Simulation summary

Task: estimate the HSE06 hybrid DFT result for α-B (R3̄m) (under 2.5 GPa).
Answer: calculated smallest direct gap 2.477 eV
As measured, B (amorphous) has a smallest direct gap of 2.08 eV (298 K, onset of direct absorption, tentative assignment, 0.37 um film, optical absorption).

Q: What does HSE06 hybrid DFT give for Ba₂GaO₃Br (P4/nmm) (with the lattice vectors of Ba₂InO₃Br)?
A: The calculated smallest direct gap is 2.946 eV.

Q: What does MS1 give for Sc6WO12 (R-3)?
A: The calculated smallest direct gap is 3.562 eV.

Task: estimate the mBEEF result for RbLi2SbBr6 (R-3) (+0.8% biaxial strain in the (0001) plane).
Answer: calculated smallest direct gap 3.371 eV

Task: estimate the B3LYP+SOC result for ZrMnCoGe (F-43m) (-1.5% biaxial strain in the (001) plane).
Answer: calculated smallest direct gap 1.683 eV, energy relative to the unstrained cell 7.082 meV/atom and mean in-plane stress, positive in tension -5.537 GPa

Q: What does HSE06 hybrid DFT give for In2GaAlSe4 (C2) (+4.5% biaxial strain in the (001) plane)?
A: The calculated smallest direct gap is 2.244 eV.

Task: estimate the r2SCAN meta-GGA result for ordered Cd₀.₅Hg₀.₂₅Mg₀.₂₅Se (Pmm2) (with the lattice vectors of Cd₂HgMgS₄).
Answer: calculated smallest direct gap 1.247 eV

Q: What does GW (G0W0@HSE06) give for BaCu2Se2 (P-3m1)?
A: The calculated smallest direct gap is 1.514 eV.
Experimentally, BaCu2Se2 (Pnma) has a band gap of 1.8 eV (powder, 295 K, diffuse reflectance).

Task: estimate the DFT (PBEsol) result for Be₆S₅O (P31m) ((0001) plane strained biaxially by +1.6%).
Answer: calculated smallest direct gap 3.769 eV

Task: estimate the B3PW91 result for GaAl₂As₃ (Imm2).
Answer: calculated smallest direct gap 2.571 eV

Q: What does DD-RSH-CAM give for ordered Ga₀.₂₅Al₀.₇₅N (C2/m) (under 4 GPa)?
A: The calculated smallest direct gap is 5.733 eV.
In experiments on Ga0.25Al0.75N (alloy, wurtzite, P63mc), the band gap is 5.25 eV (film, 300 K, deep-UV photoluminescence).

Q: What does SCAN give for half-Heusler LiZnN?
A: The calculated smallest direct gap is 1.023 eV.
When it is measured, the band gap is 1.98 eV (photoacoustic spectroscopy).